Computed values

Zr3Pd4P3 [Pnma], (102) face by r2SCAN meta-GGA => surface formation energy 1.68 J/m²
MoPt2 [Immm], (001) face by r2SCAN meta-GGA => work function φ 5.47 eV
Y5NiBi2 [Pnma] by DFT (PBEsol) => calculated density 7.19 g/cm3, energy relative to the most stable decomposition products 10 meV/atom, DOS(EF) 1.07 per eV per atom
KHf4N5 [R-3m] by r²SCAN+rVV10 => bulk modulus B 184 GPa
Zn2GeSiAs4 [I-4] by r2SCAN meta-GGA => net spin moment 0.00 μ_B/atom
V5O12 [P-1], (110) surface, on: cation by r²SCAN+U => Ead of H2O on a metal(loid) cation -1.01 eV, Ead of NH3 on a metal(loid) cation -1.46 eV, H2O adsorption energy minus NH3 adsorption energy on a metal/metalloid cation 0.45 eV
Mn5Pt6Sb5 [I-4] by r2SCAN meta-GGA => V/N 19.3 A^3/atom
Li3Zr12O8N8 [R-3m], (0001) face by RPBE => Ead of H using RPBE -0.20 eV
ZnBeSe2 [P-4m2] by r²SCAN+rVV10 => shear modulus G 40 GPa, E 102 GPa
KNO3 [R-3c], (10-14) surface by r²SCAN+rVV10 => surface formation energy 0.07 J/m²
Y5AgZnBi [Fmmm] by r2SCAN meta-GGA => calculated density 6.32 g/cm3, energy relative to the most stable decomposition products 0 meV/atom, cohesive energy 3.88 eV/atom, DOS(EF) 0.51 per eV per atom
GdCrO4 zircon by r2SCAN meta-GGA (remark: the magnetic order is undecided) => net spin moment 0.17 μ_B/atom; vs measured: saturation moment per atom = 1.312 μB (powder, 4 K, SQUID magnetometry at 9 T)
bcc Na by r2SCAN meta-GGA => calculated band gap 0.00 eV; vs measured: band gap = 0 eV (bcc, a metal, no gap)
AgPtO3 [Cmmm] by r2SCAN meta-GGA => calculated band gap 0.00 eV
AsTe3 [P1] by r²SCAN+rVV10 => net spin moment 0.00 μ_B/atom
Li2Al2GeTe6 [I-42d] by r²SCAN+rVV10 => calculated density 4.49 g/cm3, energy relative to the most stable decomposition products 38 meV/atom, cohesive energy 3.29 eV/atom